{"compound": "Mo2W5", "space_group": "R-3m", "method": "DFT (PBEsol)", "bulk modulus K [GPa]": 310}
{"compound": "CuHfN2", "space_group": "I41/amd", "method": "DFT (PBEsol)", "bulk modulus K [GPa]": 192}
{"compound": "ZrSn2S2Se4", "space_group": "P3m1, No. 156", "method": "rVV10", "bulk modulus K [GPa]": 36}
{"compound": "LaAu2In2", "space_group": "I4/mmm, No. 139", "method": "PET-OMat-S (machine-learned potential)", "bulk modulus K [GPa]": 76}
{"compound": "ordered GaSe0.75S1.25", "space_group": "P1, No. 1", "method": "PET-OMAD-S (machine-learned potential)", "bulk modulus K [GPa]": 26}
{"compound": "AgNi3AuSn", "space_group": "R3m, No. 160", "method": "PET-OMat-S (machine-learned potential)", "bulk modulus K [GPa]": 110}
{"compound": "AlP3", "space_group": "R-3m", "method": "GFN1-xTB (tight binding)", "bulk modulus K [GPa]": 85}
{"compound": "Al2Ga3P4Sb", "space_group": "R3m, No. 160", "method": "SevenNet-l3i5 (machine-learned potential)", "bulk modulus K [GPa]": 69}
{"compound": "TiSi3C4", "space_group": "P-4m2", "method": "GFN1-xTB (tight binding)", "bulk modulus K [GPa]": 185}
{"compound": "Sc2Te3", "space_group": "R-3, No. 148", "method": "DFT (PBEsol)", "bulk modulus K [GPa]": 38}
{"compound": "LaZrAg2Sb2", "space_group": "P-3m1, No. 164", "method": "SevenNet-0 (machine-learned potential)", "bulk modulus K [GPa]": 85}
{"compound": "tetragonal BaMoO4", "method": "DFT (PBEsol)", "bulk modulus K [GPa]": 64, "measured": "bulk modulus = 56 GPa (scheelite, high-pressure synchrotron powder X-ray diffraction)"}
{"compound": "Y4AgAu3Te2", "space_group": "Imm2", "method": "DFT (r2SCAN)", "bulk modulus K [GPa]": 69}
{"compound": "Zr2CSn", "space_group": "R-3m, No. 166", "method": "MACE-MPA-0 (machine-learned potential)", "bulk modulus K [GPa]": 123}
{"compound": "MgZn5S5Se", "space_group": "P3m1, No. 156", "method": "DFT (PBEsol)", "bulk modulus K [GPa]": 72}
{"compound": "Ga3InS6", "space_group": "R3", "method": "DFT (PBEsol)", "bulk modulus K [GPa]": 89}
{"compound": "Zr3RhCu2Al3", "space_group": "P-62m, No. 189", "method": "DFT (PBEsol)", "bulk modulus K [GPa]": 141}
{"compound": "NbMo3C2N2", "space_group": "P-3m1, No. 164", "method": "DFT (PBEsol)", "bulk modulus K [GPa]": 358}
{"compound": "VMoGe4", "space_group": "C2/m, No. 12", "method": "DFT (PBEsol)", "bulk modulus K [GPa]": 163}
{"compound": "WRuNi2", "space_group": "P4/mmm, No. 123", "method": "DFT (PBEsol)", "bulk modulus K [GPa]": 293}
{"compound": "Mn2AlSi", "space_group": "I4mm, No. 107", "method": "DFT (PBEsol)", "bulk modulus K [GPa]": 182}
{"compound": "Fe5Sn", "space_group": "Cmmm, No. 65", "method": "DFT (PBEsol)", "bulk modulus K [GPa]": 158}
{"compound": "Ta4Nb3W", "space_group": "P4/mmm, No. 123", "method": "DFT (PBEsol)", "bulk modulus K [GPa]": 210}
{"compound": "V2BC", "space_group": "Amm2", "method": "hybrid DFT (HSE06)", "bulk modulus K [GPa]": 336}
{"compound": "W2TiAl", "space_group": "P42/mmc", "method": "DFT (PBEsol)", "bulk modulus K [GPa]": 215}
{"compound": "Ca4YScS6", "space_group": "C2/m, No. 12", "method": "MACE-MPA-0 (machine-learned potential)", "bulk modulus K [GPa]": 64}
{"compound": "AgMgVSO3", "space_group": "P1, No. 1", "method": "MACE-MPA-0 (machine-learned potential)", "bulk modulus K [GPa]": 29}
{"compound": "Rb2Zn2AsSb", "space_group": "P-6m2, No. 187", "method": "GAM", "bulk modulus K [GPa]": 22}
{"compound": "CsAgSe", "space_group": "P63/mmc, No. 194", "method": "PET-MAD-S 1.6 (machine-learned potential)", "bulk modulus K [GPa]": 29}
{"compound": "Ru2GaAl", "space_group": "Fm-3m", "method": "DFT (r2SCAN)", "bulk modulus K [GPa]": 226}
{"compound": "NiCu3Al2", "space_group": "P-3m1", "method": "PET-OMat-S (machine-learned potential)", "bulk modulus K [GPa]": 129}
{"compound": "InGaAl2Sb3As", "space_group": "Cm, No. 8", "method": "PET-OMat-S (machine-learned potential)", "bulk modulus K [GPa]": 48}